{"formula": "calomel (mercury(I) chloride)", "xc": "HSE06+D3", "volume [Å³/atom]": 29, "measured": "volume 27.35 Å³/atom (diffraction)"}
{"formula": "Hf2Zr2Se5Te3", "sg": "Pm", "xc": "r²SCAN+D3(BJ)", "volume [Å³/atom]": 28}
{"formula": "Ge₂NbTa₂Zr", "sg": "P4mm", "xc": "r²SCAN+SOC", "volume [Å³/atom]": 18}
{"formula": "ZnSm2Y", "sg": "P4mm", "xc": "HISS", "volume [Å³/atom]": 35}
{"formula": "B₂BaMgS₆Sr", "sg": "Cm", "case": "biaxial ε∥ = -1%, (100) plane", "xc": "PET-MAD-S 1.6 (machine-learned potential)", "volume [Å³/atom]": 22}
{"formula": "AsBaNa", "sg": "F-43m", "xc": "vdW-DF-C09", "volume [Å³/atom]": 34}
{"formula": "tungsten(VI) oxide (WO₃)", "sg": "Pbcm", "case": "+1.5% axial strain in the [100] direction", "xc": "r2SCAN", "volume [Å³/atom]": 14, "measured": "unstrained WO3 (P21/c): volume 13.22 Å³/atom (diffraction)"}
{"formula": "B₄Nb₃", "sg": "Immm", "xc": "r²SCAN+rVV10+SOC", "volume [Å³/atom]": 10, "measured": "volume 10.97 Å³/atom (diffraction)"}
{"formula": "TaSnPtS6", "sg": "Cm", "xc": "r²SCAN+rVV10", "volume [Å³/atom]": 21}
{"formula": "orthorhombic indium monosulfide", "xc": "r²SCAN+D3(BJ)", "volume [Å³/atom]": 24, "measured": "volume 23.29 Å³/atom (diffraction)"}
{"formula": "Au₂SbTe", "sg": "Cm", "xc": "PBEsol", "volume [Å³/atom]": 23}
{"formula": "AgAl₂Cu", "sg": "I4/mmm", "xc": "r²SCAN-L", "volume [Å³/atom]": 15}